| compound | symmetry | system | theory | remark | calculated band gap [eV] | observed |
|---|---|---|---|---|---|---|
| δ-Al3Ni2 | - | -3% axial strain along [11-20] at fixed cross-section | DFT-r2SCAN | - | 0.00 | - |
| BaPt3Ge2 | P6/mmm | - | DFT-HSE06 | - | 0.00 | - |
| tetragonal Cu3Sc3SiSe8 | P-4 | - | DFT-HSE06 | - | 2.28 | - |
| lithium niobite (LiNbO2) | - | biaxial ε∥ = -2%, (10-10) plane | PBEsol+DMFT | - | 1.65 | - |
| Nb2VRh | P4/mmm | +4.5% biaxial strain in the (001) plane | DFT-r2SCAN | - | 0.00 | - |
| hexagonal WRu3 | P6_3/mmc | - | MS0 | - | 0.00 | - |
| B2 FeSi | - | biaxial ε∥ = +3%, (001) plane | HISS | - | 0.00 | unstrained FeSi (cubic B20, P213): band gap 0.07 eV (single crystal, infrared reflectivity) |
| monoclinic ScCuSnS3 | P2_1/m | keeping the YCuSnS3 lattice | DFT-HSE06 | - | 1.71 | - |
| monoclinic PdSeO3 | P2_1/m | - | DFT-HSE06 | - | 2.83 | PdSeO3 (P21/m): optical gap 2.71 eV (nanostructure, 2 layers, UV-vis absorption) |
| monoclinic SnWPt2S4Se4 | C2/m | - | rVV10 | - | 0.00 | - |
| tetragonal ordered Mg0.5Hg0.5S | I-42d | - | DFT-HSE06 | - | 2.29 | - |
| trigonal Sn7Ge3PbSi | P3m1 | at 3 GPa | DFT (LDA) | - | 0.00 | - |
| cubic LiTaRuSn | F-43m | - | DFT-HSE06 | - | 1.29 | - |
| Ru3Pt2Ni | P4/mmm | +1.5% biaxial strain in the (100) plane, other dimensions held | DFT-HSE06 | - | 0.00 | - |
| tetragonal Pb2ScNbO6 | P4/mmm | keeping the Pb2AlNbO6 lattice | DFT-HSE06 | - | 2.11 | unstrained Pb2ScNbO6 (alloy, Pm-3m): band gap 3.2 eV (optical absorption edge) |
| hexagonal Mg3N2 | P6_3/mmc | biaxial ε∥ = +1%, (0001) plane | DFT-r2SCAN | - | 1.91 | unstrained Mg3N2 (Ia-3): band gap 2.8 eV |
| cubic BAs | F-43m | at 6 GPa | DFT-PBEsol | - | 1.04 | BAs (zincblende, F-43m) at ambient pressure: band gap 1.82 eV |
| SbGaSO6 | P312 | - | WC | - | 1.64 | - |
| antiperovskite Co3CuN | - | - | DFT (LDA) | - | 0.00 | - |
| tetragonal MoIr2Cu | I4/mmm | - | DFT-PBEsol | - | 0.00 | - |
| rhombohedral AlSe | R-3m | - | HSE06+D3 | - | 2.03 | - |
| cubic CaAlNi4 | F-43m | keeping the CaMgNi4 lattice | PBEsol+SOC | - | 0.00 | - |
| rhombohedral ScBiSb2Te6 | R3m | - | rVV10 | - | 0.38 | - |
| monoclinic Bi4SOSe2Cl4 | Cm | uniaxial [001] strain of +1.5% | rVV10 | - | 1.33 | - |
| triclinic Cd5STe2Se2 | P1 | - | HISS | - | 1.88 | - |
| monoclinic Sn2Si2CGe3 | Cm | - | DFT-HSE06 | - | 0.00 | - |
| trigonal Sc3SbBi2 | P-3m1 | keeping the Y3SbBi2 lattice | DFT-HSE06 | - | 0.00 | - |
| Ga2NAs | P-4m2 | +4.5% shear strain between [110] and [001] | SCAN0 | - | 1.37 | - |
| tetragonal ordered Hg0.6Zn0.4Te | I-4m2 | uniaxial [001] strain of -2.4% | B3PW91 | doubtful: the k-mesh, or the interpolation on it, may be too coarse | 0.86 | - |
| Al3GaP2Bi2 | C2 | - | B3LYP | - | 1.77 | - |
| Ga2Te3 | Cc | - | DFT-HSE06 | - | 1.46 | Ga2Te3 (F-43m): band gap 1.1 eV (298 K) |
| orthorhombic HfW2Si6 | C222 | - | DFT-HSE06 | - | 0.00 | - |